Computed values

Compound; Symmetry; System; Theory; Result; measured
YTaO4 (yttrium tantalate); F222, orthorhombic; -; GGA-PBE; calculated band gap 2.52 eV; YTaO4 (phase not stated): optical gap = 5.1 eV (absorbance spectrum)
InBi; P63/mmc; (10-10) surface, 10.8 Å film; PBE+D3(BJ); work function φ 4.25 eV; -
PdNi; R-3m, rhombohedral; nickel-site cobalt, substituted fraction x = 1/16; PET-OMat-S (machine-learned potential); substitution energy 0.05 eV; -
MgZn2O3; P6_3mc, hexagonal; neutral oxygen interstitial, 36-atom simulation cell; r2SCAN0; "calculated widest band gap in the vicinity of the Fermi level 4.199 eV; calculated HOMO-LUMO gap 4.199 eV"; MgZn2O3 (alloy, P63mc): band gap = 3.99 eV (film, optical transmission)
rhombohedral chromium trichloride; -; isolated sheet, 1L; LDA; effective mass of electrons 1.65 m0; -
Cu3Se2; P-421m; -; PET-OMAD-S (machine-learned potential); enthalpy of formation -0.13 eV per atom; formation enthalpy = -94.6 kJ/mol (powder, 298.15 K, EMF)
In4NP2As (11-20); R3m, rhombohedral; 10.2 Å thick layer; LDA; E_vac − E_VBM 5.12 eV; -
tetragonal WSi2; I4/mmm; (100) surface, 6.5 Å film; GGA-PBE; work function φ 4.95 eV; WSi2 (I4/mmm): work function = 4.62 eV
RhCo; R-3m; (11-20) surface, 6.5 Å film; GGA-PBEsol; net spin moment 1.23 μB per atom; -
ordered AlP0.6As0.4 (100); Imm2, orthorhombic; 5.9 Å thick layer; r²SCAN; E_vac − E_VBM 5.67 eV; -
cristobalite-like germanium diselenide (110); I-42d, tetragonal; 8.2 Å thick layer; GGA-PBEsol; E_vac − E_VBM 6.04 eV; -
LiSr4Mg; I422, tetragonal; lithium-site zinc, substituted fraction x = 1/4; GGA-PBEsol; "unit-cell parameter a 8.487 Å; lattice parameter c 6.993 Å; mean distance between the dopant and its 10 nearest neighbours 3.516 Å; change in cell volume per atom -1.544 %"; -